{"compound": "ordered In₀.₇₅Ga₀.₂₅Te", "space_group": "I422, No. 97", "system": "at 1 GPa", "method": "PBE", "atomic volume [A^3/atom]": 31}
{"compound": "AlGa₂SbAs₂", "space_group": "P3m1, No. 156", "method": "WC", "atomic volume [A^3/atom]": 25}
{"compound": "layered perovskite RuSr₂O₄", "system": "-2% uniaxial strain along [100]", "experiment": "unstrained RuSr2O4 (I4/mmm): volume = 13.63 Å³/atom (295 K, diffraction)", "method": "PET-OMat-S (machine-learned potential)", "atomic volume [A^3/atom]": 14}
{"compound": "BiVO4", "space_group": "Cmmm", "experiment": "BiVO4 (Pbcn): volume = 13.51 Å³/atom (diffraction)", "method": "PET-OMAD-S (machine-learned potential)", "atomic volume [A^3/atom]": 13}
{"compound": "MnNaKO₃", "space_group": "Cmcm, No. 63", "method": "PBE+U", "atomic volume [A^3/atom]": 14}
{"compound": "TaTe2", "space_group": "R-3m", "system": "+3% uniaxial strain along [11-20]", "experiment": "unstrained TaTe2 (C2/m): volume = 26.32 Å³/atom (diffraction)", "method": "r2SCAN+rVV10", "atomic volume [A^3/atom]": 28}
{"compound": "YKF₄", "space_group": "R-3m, No. 166", "experiment": "YKF4 (P32): volume = 16.39 Å³/atom (293 K, diffraction)", "method": "PBE", "atomic volume [A^3/atom]": 16}
{"compound": "Ge₂SiN₄", "space_group": "I-42d, No. 122", "method": "PBE", "atomic volume [A^3/atom]": 11}